Compound  Space group  Case  Functional  Average volume per atom [Å^3/atom]  experiment
Sc2AuZn  P4/mmm, #123  -  DFT (r2SCAN)  18.9  -
Cr12O19  R-3, #148  -  r2SCAN+U  11.1  -
Zr2Nb7Pb  P4/mmm, #123  -  DFT (r2SCAN)  19.6  -
Ga6Se5S4  Pmmn, #59  -  HSE06+D3  23.2  -
silicon monoselenide  Cmc2_1, #36  -  r2SCAN+rVV10  24.4  -
Tb4Ga2O9  P2_1/c, #14  -  DFT (r2SCAN)  14.2  -
Na3SrFe2(PO4)3  C2/c, #15  -  r2SCAN+U  12.2  -
DyPdCuSi2  I-4m2, #119  -  DFT (r2SCAN)  16.2  -
Hf3ZrO8  I-42m, #121  -  DFT (r2SCAN)  11.2  -
Si31C33  P-43m, #215  -  HSEsol  10.0  -
TlSe-type InGaTe2  -  -  DFT (r2SCAN)  30.9  -
delafossite CuCoO2  R-3m, #166  spin polarisation off  r2SCAN+U  9.8  CuCoO2 (R-3m): volume 10.05 Å³/atom (diffraction)
AlAsO4  I41md  -  DFT (r2SCAN)  9.0  AlAsO4 (P3121): volume 13.68 Å³/atom (diffraction)
W2AlB2  P4/mbm  -  r2SCAN+rVV10  10.8  -
SrGe2As2  P4_2mc, #105  -  DFT (r2SCAN)  25.4  -
YC7  C2/m, #12  -  DFT (r2SCAN)  10.3  -
Na2GeSi3P6  C2, #5  -  hybrid DFT (HSE06)  21.3  -
LTT La2NiO4  -  -  r2SCAN+U  13.7  volume 13.51 Å³/atom (diffraction)
YSc(BO3)2  R-3, #148  -  DFT (r2SCAN)  10.9  -
Sr8Au3Si12  Cmm2, #35  -  DFT (r2SCAN)  24.4  -
GdFeNi4  P6/mmm, #191  -  DFT (r2SCAN)  13.8  -
La2Y  P6_3/mcm, #193  -  DFT-PBEsol  33.2  -
Tl2AgAuGe2Te6  C2/c, #15  -  DFT (r2SCAN)  33.5  -
SnSb2Te4  R-3m, #166  -  r2SCAN+rVV10  32.5  volume 31.94 Å³/atom (diffraction)